C6H9N7O3 (P-1): calculated and measured properties

### Volume
| source | value | notes |
|---|---|---|
| r2SCAN+rVV10 | 8.96 Å³/atom | calculated |
| measured | 9.78 Å³/atom | 295 K, diffraction |